Calculated properties

compound; space group; case; theory; remark; result; experimental value
NbAlCr2Se6; R3; ε_biax = -0.75% in the (0001) plane; revPBE; -; "density of states within about 0.2 eV of the Fermi energy 0.286 states/eV per atom; spin polarisation near the Fermi level -74.69 %; largest on-site spin moment 2.541 μB"; -
PbSnSeTe; R3m; at 3 GPa; HSE06@PBE; doubtful: the step to a band edge, which was taken from another method's bands, may not hold here; calculated bandgap energy 0.00 eV; -
Ti3Pb; P63/mmc; -; RPBE; -; calculated bandgap energy 0.00 eV; -
matlockite (PbFCl); -; ε_biax = -3% in the (100) plane; r²SCAN; without LO-TO splitting; highest Γ-point phonon frequency 303 1/cm; -
manganese(II) sulfide (MnS); R-3m; lattice parameters set to MnSe values; PBE; -; "mean NN distance 2.700 angstrom; average distance from the S site to its 6 nearest neighbors 2.700 angstrom"; -
B4N3P; Amm2; -; PET-OMat-S (machine-learned potential); -; mean atomic volume 7.4 Å³/atom; -
Ca3LaGe8; P-4m2; -; PET-OMat-S (machine-learned potential); -; mean atomic volume 24.1 Å³/atom; -
Li2AgIn; Fm-3m; -; r²SCAN; -; "c44 40.69 GPa; Poisson's ratio (Hill) 0.294"; -
Al2GaScN4; P-42m; 10 GPa; HSE06; -; calculated minimum direct band gap 4.895 eV; -
Al5Co4Au; Cm; -; PBEsol; -; ΔH_f -0.36 eV per atom; -
Mn2Fe2PtNi5; P4mm; +1% uniaxial strain along [001]; r2SCAN+rVV10; -; mean atomic volume 12.0 Å³/atom; -
SnSiS4; P2; -; PBE; -; ΔH_f -0.40 eV per atom; -
Pd2Se3S; P21; -; rSCAN; doubtful; density of states within about 0.4 eV of the Fermi energy 0.186 states/eV per atom; -
AlBNAs; P-6m2; ε_biax = -0.5% in the (0001) plane; SCAN; -; conduction-band effective mass 0.25 mₑ; -
AgCsO; I4/mmm; -; MACE-MPA-0 (machine-learned potential); -; mean atomic volume 28.2 Å³/atom; volume 26.96 Å³/atom (diffraction)
t-zirconium dioxide; -; -1.6% uniaxial strain parallel to [100]; GW (G₀W₀@LDA); -; calculated bandgap energy 5.75 eV; unstrained ZrO2 (tetragonal, P42/nmc): band gap 5.8 eV